At the r2SCAN+rVV10 level, a neutral V_Na center in BiK2Na [P6_3/mmc, hexagonal] (32-atom cell, from the pure elements) shows an energy of formation of 1.43 eV. According to r2SCAN+SOC, Cd substituting for Au (next to 2 Au and 8 Cu) in Au5Cu4Al [P4/mmm] (1 in 20) has a N(E) within ~0.4 eV of E_F of 0.281 states/eV per atom. At the PBEsol level, ordered Mg0.4Zn0.6Se0.8Te0.2 [R3m, rhombohedral] shows a formation energy from the elements of -0.77 eV atom⁻¹. According to r2SCAN+D3(BJ), ISbZn [C2/c, monoclinic] has an a of 4.592 Å, a cell parameter along the b axis of 21.22 Å and a lattice parameter c of 4.163 Å. At the PBEsol level, a neutral Sb_Te center in Sb3Te2 [R-3m, rhombohedral] (65-atom cell, Te-rich) shows an energy of formation of 0.48 eV. According to optB88-vdW, a Sn_Al center (9-fold site) in Al3Pd [Pnma, orthorhombic] (1 in 24) has a N(E) within ~0.4 eV of E_F of 0.263 states/eV per atom. At the r2SCAN+rVV10 level, CoPt2 [I4/mmm, tetragonal] (remark: doubtful: it includes the strain energy of another functional's geometry) shows a formation energy from the elements of -0.16 eV atom⁻¹. According to HSE06, a (110)-oriented surface of Mg4Sr [I4/m, tetragonal] (5.1 Å film) has a workfunction of 3.61 eV. At the r2SCAN+D3(BJ) level, ordered In0.25Ga0.75Te0.75Se0.25 [P3m1, trigonal] shows a computed width of the largest electronic gap close to E_F of 0.781 eV and a computed energy gap between occupied and unoccupied states of 0.781 eV. At the PBEsol+U level, a (010)-oriented surface of AuCoK2O4 [Amm2, orthorhombic] (11.1 Å film) shows a maximum spin magnetic moment on a single atom of 1.704 μ_B. Experimentally, SrFeO3 (Pm-3m) has an ordered moment of 2.96 μB (for Fe, at 2 K, by neutron diffraction, on a single crystal). At the r2SCAN+rVV10 level, cubic perovskite SrFeO3 [Pm-3m] shows a N(E) within ~0.4 eV of E_F of 0.180 states/eV per atom, a spin polarisation near the Fermi level of 5.56 % and a maximum spin magnetic moment on a single atom of 3.243 μ_B. According to HSE06, a neutral Cd_i center in CdCl3Fr [Pm-3m, cubic] (40-atom cell) has a computed width of the largest electronic gap close to E_F of 2.934 eV and a computed energy gap between occupied and unoccupied states of 0.000 eV.